crystal & space group & system & theory & remark & largest single-site spin moment (m_max) [Bohr magnetons] & lab value \\
\hline
Cs2CdNiF6 & Fm-3m & - & r²SCAN & not the ground state & 1.775 & - \\
FeAc2N3 & Immm & - & SCAN+rVV10 & - & 2.538 & - \\
ordered CaFeO2Br0.5Cl0.5 & Cm & - & MS-B86bl & - & 4.081 & - \\
ZnNi2SrF8 & Cmmm & (010) surface plane, film 10.5 angstroms in thickness & WC & - & 1.693 & - \\
NaYCoWO6 & P21 & - & LDA & - & 2.516 & - \\
NiGeO3 & R-3 & (0001) surface plane, film 9.1 angstroms in thickness & GGA-PBEsol & - & 1.567 & - \\
Mg2BaAs2O8 & R-3 & W_{As}, 1 out of 8 & r²SCAN+D3(BJ)-ATM & doubtful: differences from other cells or methods may come from unequal k-meshes, smearings or other settings & 0.411 & - \\
Rb2VCl3F & Immm & (100) surface, 10.5 Å film & HSE & not the ground state & 2.415 & - \\
CrScMgS4 & Imma & - & mTASK & - & 3.388 & - \\
H3OBr & R3m & N_{O}, 1 out of 9 & HSE06+D3(BJ) & doubtful: differences from other cells or methods may come from unequal k-meshes, smearings or other settings & 0.301 & - \\
MoRbPO5Cl & P4/nmm & (100) surface plane, film 9.7 angstroms in thickness & SOGGA & - & 0.827 & - \\
KNaEuNbO5 & P4/nmm & (100) surface, 8.5 Å film & HSE & - & 6.000 & - \\
Cr2HgO4 & I4_1/amd & - & BEEF-vdW & - & 2.776 & Cr2HgO4 (Fd-3m): ordered moment = 1.74 μB (for Cr, assuming a single magnetic phase, at a low temperature, by neutron diffraction, on a polycrystal) \\
Mn2SrF6 & P-31m & (10-11) surface plane, film 14.0 angstroms in thickness & HISS & doubtful: the result may have an error that comes from the set-up or the analysis & 4.486 & - \\
CoAs2O6 & P-31m & (11-20) surface plane, film 9.6 angstroms in thickness & LDA+U & not the ground state & 2.744 & - \\
Sn4MnTe5 & I4 & (110) surface plane, film 6.9 angstroms in thickness & HSE & not the ground state & 4.497 & - \\
Ba2LaRuO6 & R-3 & - & vdW-DF-cx & not the ground state & 1.947 & Ba2LaRuO6 (P-1): ordered moment = 1.96 μB (powder, for Ru, neutron diffraction) \\
CuSiF6 & P-1 & - & vdW-DF & - & 0.742 & - \\
V2ZrHf2Se10 & C2/m & - & HSE06+D3(BJ) & - & 1.681 & - \\
MoO3-II & P2_1/m & Bi_{Mo}, Bi doping level: 25% & PBEsol+SOC & doubtful: differences from other cells or methods may come from unequal k-meshes, smearings or other settings & 0.681 & - \\
AuCuF5 & C2/c & - & rVV10 & - & 0.697 & - \\
Zn8In8PO19 & R3m & - & PBEsol+D3(BJ) & - & 0.500 & - \\
PtCuF6 & P-1 & vanadium replacing Pt, 1 out of 6 & r²SCAN & doubtful: the run may have ended in a false, metastable or unconverged electronic or spin state & 0.759 & - \\
VTiO4 & Pmma & (100) surface plane, film 5.7 angstroms in thickness & r²SCAN+D3(BJ)-ATM & doubtful: the result may have an error that comes from the set-up or the analysis & 0.954 & - \\